Simulation summary

Calculations on a neutral In-on-Al antisite (InAl) (site 2 of 3) in ordered In0.5Al1.5O3 (No. 8) (30-site supercell, all Δμ = 0 relative to the elemental phases) with PBE (remark: doubtful: it includes the strain energy of another functional's geometry) yield a defect formation enthalpy ΔHf of 4.00 eV.
Calculations on the (0001) face of Pb3Sn (No. 194) (11.3 Å slab) with PW91 yield a mean density of states in a window of roughly ±0.2 eV centred on EF of 0.524 states/eV per atom.
With PBE, we obtain for the (100) face of MnP-type nickel monosilicide (No. 62) (13.0 Å slab) a surface energy per unit area of 2.11 J/m^2.
With PBEsol, we obtain for NbSi3C4 (No. 156) a mean density of states in a window of roughly ±0.4 eV centred on EF of 0.311 states/eV per atom.
Measurements on W (Im-3m) find a volume of 15.85 Å³/atom (diffraction). Calculations on bcc tungsten with r²SCAN yield an atomic volume of 16.0 Å³ per atom.
With TPSS, we obtain for Si10C8SnGe (No. 1) (remark: doubtful: it includes the strain energy of another functional's geometry) a mixing energy relative to Si5C4Ge and Si5C4Sn in the Cm structure of 2.215 meV per atom.
Calculations on the (11-20) surface of EuGe2-type CaSi2 (P-3m1) (5.8 Å film) with PBE yield a mean density of states in a window of roughly ±0.2 eV centred on EF of 0.506 states/eV per atom.
With SevenNet-0 (machine-learned potential), we obtain for SrZrPd2Sb2 (No. 160) a polycrystalline shear modulus in the Voigt-Reuss-Hill approximation of 19.16 GPa, a VRH Young's modulus of 51.74 GPa, an elastic stiffness c11 of 99.55 GPa, an elastic stiffness c12 of 57.39 GPa, an elastic stiffness c13 of 41.97 GPa and an elastic stiffness c33 of 61.49 GPa.
With PBE, we obtain for the (101) surface of CaCo2As2 (I4/mmm) (11.2 Å film) a mean density of states in a window of roughly ±0.2 eV centred on EF of 0.714 states/eV per atom, a near-EF spin polarization of 16.08 % and a maximum spin magnetic moment on a single atom of 0.362 Bohr magnetons.
In the lab, Co2B (I4/mcm) shows a saturation moment per atom of 0.5222 μB (single crystal, easy-axis spontaneous magnetization from Arrott-Belov plots). Calculations on dicobalt boride (No. 140) with PBE yield a magnetization M of 0.71 μB/atom.
With PBE, we obtain for the (0001) face of hexagonal lanthanum chloride (No. 176) (8.6 Å slab) (remark: doubtful: it includes the strain energy of another functional's geometry) a surface energy per unit area of 0.30 J/m^2.
With LDA, we obtain for ordered MgSe0.5S0.5 (No. 123) (remark: doubtful) a maximum phonon frequency at Γ (simulation cell) of 310.2 1/cm.
Calculations on Sr3Ca4 (No. 8) with MS2 yield a mean density of states in a window of roughly ±0.4 eV centred on EF of 0.976 states/eV per atom.
Calculations on the (001) face of rutile hafnium oxide (No. 136) (8.1 Å slab) with PBEsol (remark: doubtful: it includes the strain energy of another functional's geometry) yield a surface energy per unit area of 2.14 J/m^2.
With LDA, we obtain for LiTa2S4 (No. 164) a mean density of states in a window of roughly ±0.2 eV centred on EF of 0.390 states/eV per atom.
With r²SCAN, we obtain for a substitutional Nb impurity at the Mo site (NbMo) in molybdenum mononitride (No. 38) (-3% (10-10) epitaxial strain, dopant fraction 1/16) a mean density of states in a window of roughly ±0.4 eV centred on EF of 0.504 states/eV per atom.